formula; symmetry; experiment; functional; remark; theoretical band gap [eV]
Ru2GeSi; No. 4; RuSi0.5Ge0.5 (alloy, P213): band gap 0.2 eV (electrical transport); r2SCAN; -; 0.19
BeAg2SiSe4; No. 82; -; HSE06; -; 2.45
AuSi2P3; No. 156; -; HSEsol; -; 0.00
Rb4Cu3MgF12; Im-3; -; r2SCAN; -; 1.04
SnGaAgSiP4; No. 7; -; HSE06; -; 1.47
beta-V2O5P; No. 141; V2O5P (C2/c): band gap 0.48 eV (thermal activation of resistivity); HSE06; -; 0.00
CaPd3P; Aea2; -; r2SCAN; -; 0.00
MoWO6; No. 2; -; r²SCAN+U; -; 2.04
calcium titanium oxide; No. 33; CaTiO3 (perovskite, Pnma): band gap 3.56 eV; DD-r²SCANH; -; 4.69
AlNb4Ti; No. 123; -; LDA; -; 0.00
AuCuSiTe3; No. 9; -; r2SCAN; -; 0.19
Ca2OBr2; No. 72; -; HSE06; -; 5.19
GaN; Pm-3n; GaN (P63mc): band gap 3.34 eV; HSE06; -; 2.80
Cu4B9Se9; No. 2; -; r²SCANh; -; 1.89
MgTeS3; No. 173; -; HSE06; -; 2.94
Zr5Mg2O12; No. 2; -; DD-RSH-CAM with spin-orbit coupling; -; 6.90
Sr3Sn2O5S2; I4/mmm; -; HSE06; -; 2.27
Au3PbRbSi2Te6; No. 149; -; G0W0 with spin-orbit coupling; -; 1.72
MnAlSi; C2/c; -; r²SCAN+rVV10; -; 0.63
Mn3SbTe2; No. 8; -; r2SCAN; -; 0.00
SrYNiH5; P21/m; -; r2SCAN; -; 0.78
SnPd3O8; No. 12; -; HSE06; -; 2.83
Al3Cu2Pr; No. 191; -; PBEsol; 4f levels left out; 0.00
Cs3Rb5(SH)4I4; R3m; -; HSE06; -; 4.60